Calculated properties

1. orthorhombic tridymite (SiO2) (#20), -0.75% strain applied along the [100] axis: non-SCC DFTB (tight binding) average volume per atom 14 Å3/atom; vs experiment: unstrained SiO2 (C2221): volume 15.08 Å³/atom (diffraction)
2. tetragonal MgH2, at a pressure of 16 GPa: vdW-DF-C09 effective mass of electrons 0.60 m_e
3. ordered InSe0.75S0.25, 2D slab: DFT-r2SCAN (remark: doubtful) ionization potential 6.3 eV
4. ZnCdMgSe3 (#156): DFT-PBE lowest zone-center optical phonon frequency (negative if imaginary) 35.90 cm^-1
5. ordered Sr0.5Ca0.5MnO3 (#225): MACE-MPA-0 (machine-learned potential) (remark: not the ground state) lowest zone-center optical phonon frequency (negative if imaginary) -188.0 cm^-1
6. ordered In0.25Ga0.75Sb (#156): MACE-MPA-0 (machine-learned potential) (remark: without LO-TO splitting) top zone-centre optical mode 199 cm^-1
7. Zn2CdO3 (#8), +2.25% [100] uniaxial strain, lateral dimensions fixed: HSE06@PBE calculated band-gap energy 1.7 eV
8. RuNb3O8 (Immm): DFT (LDA) lowest zone-center optical phonon frequency (negative if imaginary) -217.4 cm^-1
9. Na6S5O (#157), +1.2% (0001) biaxial strain: RPBE (remark: doubtful) directionally averaged hole effective mass (harmonic mean) 3.042 m_e
10. SnSi2 (I-4m2): DFT-PBE average volume per atom 25 Å3/atom
11. BiZnCaF (#129): HSEsol calculated minimum direct band gap 0.827 eV
12. Al3Ca2As3 (#99): SevenNet-0 (machine-learned potential) modulus of rigidity (Hill average) 6.84 GPa, Young's modulus (Voigt–Reuss–Hill average) 19.65 GPa, elastic stiffness coefficient c11 64.54 GPa, elastic stiffness coefficient c12 44.85 GPa, elastic stiffness coefficient c13 42.49 GPa, elastic stiffness coefficient c33 72.01 GPa